Q: What does PBE give for the (0001) surface of beta-Ge3N4 (P63/m) (7.8 Å film)?
A: The ionization potential (IP) is 5.93 eV.

Task: estimate the r2SCAN result for a (001) film of ZnSnO₃ (around 12 angstroms thick, outermost oxygen swapped out for sulfur).
Answer: ionization potential (IP) 6.21 eV

Q: What does PBE0@PBE give for the (112̄0) Ga₃AlAs₄ surface (P3m1) (10.1 Å slab)?
A: The ionization potential (IP) is 5.89 eV.

Q: What does r²SCAN+D4 give for a sheet of CdCl2-type CdBr₂ (2 ML)?
A: The ionization potential (IP) is 7.59 eV.

Task: estimate the SCAN result for the (110) surface of ScAlN2 (P4/mmm) (4.3 Å film).
Answer: ionization potential (IP) 3.70 eV

Q: What does r²SCAN+D3(BJ) give for a sheet of InGaSe₂ (R3m) (1 monolayer) (remark: doubtful)?
A: The ionization potential (IP) is 6.36 eV.

Task: estimate the LDA result for a sheet of WSeTe (R3m) (3 ML) (remark: doubtful).
Answer: ionization potential (IP) 3.77 eV

In experiments on HgSe (F-43m), the ionisation energy is 5.8 eV (photoelectric threshold).
Task: estimate the HSE06@PBE result for the (10-10) surface of HgSe (P3221) (4.9 Å film).
Answer: ionization potential (IP) 5.84 eV

Task: estimate the LDA result for a sheet of AsSbCl₃I₃ (P3) (2 ML) (remark: doubtful).
Answer: ionization potential (IP) 6.92 eV

Q: What does HSE06@PBE give for a sheet of SnSSe (C2/m) (2 ML)?
A: The ionization potential (IP) is 6.55 eV.

Task: estimate the revPBE result for the (112̄0) GaAl₂P₃ surface (P3m1) (7.7 Å slab).
Answer: ionization potential (IP) 5.49 eV

Q: What does r2SCAN give for the (11-20) surface of Mg2SSe (R-3m) (5.6 Å film)?
A: The ionization potential (IP) is 4.79 eV.

Task: estimate the r2SCAN result for a sheet of Sb₈TeS₁₁ (remark: doubtful).
Answer: ionization potential (IP) 5.26 eV

Task: estimate the LDA result for a sheet of Bi₅SbTe₉ (Cm) (1 monolayer).
Answer: ionization potential (IP) 5.44 eV

Q: What does PBEsol give for the (010) Mg₅ZnO₆ surface (Cmmm) (19.0 Å slab)?
A: The ionization potential (IP) is 4.27 eV.

Task: estimate the PBEsol result for the (001) surface of MgSiO3 (C2/m) (11.0 Å film).
Answer: ionization potential (IP) 6.13 eV

Experiment gives SnO2 (rutile, P42/mnm) an ionisation energy of 8.5 eV.
Q: What does r2SCAN give for the (001) surface of rutile SnO2 (P42/mnm) (6.4 Å film)?
A: The ionization potential (IP) is 7.28 eV.

Q: What does PBE give for the (100) surface of CsO3Cl (Pmn21) (6.6 Å film)?
A: The ionization potential (IP) is 6.34 eV.

Q: What does r2SCAN give for the (100) HgMg₄Te₅ surface (I4̄) (10.2 Å slab)?
A: The ionization potential (IP) is 5.80 eV.

In experiments on TlI (Cmcm), the ionisation energy is 5.6 eV (photoelectric emission).
Q: What does r2SCAN give for the (110) cubic TlI surface (8.9 Å slab)?
A: The ionization potential (IP) is 5.67 eV.

Task: estimate the PBEsol result for the (001) surface of NaHS (P21/m) (11.6 Å film).
Answer: ionization potential (IP) 5.16 eV

Task: estimate the PBEsol result for a sheet of Sn₂ScBiSb₂Te₈ (remark: doubtful).
Answer: ionization potential (IP) 5.21 eV

Q: What does revPBE give for a (001) film of RbBH₄ (thickness ≈ 10 Å, indices referred to the ordered cell, Cl substituted for the outermost H)?
A: The ionization potential (IP) is 3.72 eV.

Q: What does LDA give for the (010) M'-YTaO₄ surface (P2/c) (5.5 Å slab)?
A: The ionization potential (IP) is 7.77 eV.